formula & symmetry & case & functional & remark & result & observed \\
\hline
tetragonal SrTiO3 & I4/mcm & +1% uniaxial strain along [001] & GGA-PBEsol & - & average volume per atom 11.8 Å³/atom & unstrained SrTiO3 (I4/mcm): volume = 11.84 Å³/atom (diffraction) \\
WMo7N8 & P-6m2 & - & r2SCAN meta-GGA & doubtful: it includes the strain energy of another functional's geometry & formation energy per atom -0.48 eV/atom & - \\
SrPbSnTiO6 & I-4 & +1.5% biaxial strain in the (100) plane & HSE06 hybrid DFT & - & theoretical E$_g$ 4.08 eV & - \\
Ge1 Hf1 O6 Sr2 & Fm$\bar{3}$m, #225 & - & GGA-PBEsol & - & lowest q = 0 optical phonon frequency ν$_{opt}$ (minus sign if imaginary) -102.5 cm^-1; one-third of the trace of the high-frequency dielectric tensor 4.373; static refractive index n(0) averaged over directions 2.091; optical anisotropy Δn (n$_e$ − n$_o$) 0.000 & - \\
Mo1 N2 Nb1 & P$\bar{3}$m1, #164 & - & GGA-PBE & - & electronic density of states near the Fermi level (within about 0.2 eV) 0.390 states/eV per atom & - \\
S3 Sn5 Te2 & I4/mmm, #139 & - & GGA-PBE & - & average volume per atom 28.8 Å³/atom & - \\
H2 K1 Na1 & P4/mmm, #123 & - & r2SCAN meta-GGA & - & theoretical smallest direct gap 3.237 eV & - \\
RbKLa2S4 & C2/m & - & r2SCAN meta-GGA & doubtful: it includes the strain energy of another functional's geometry & formation energy per atom -2.21 eV/atom & - \\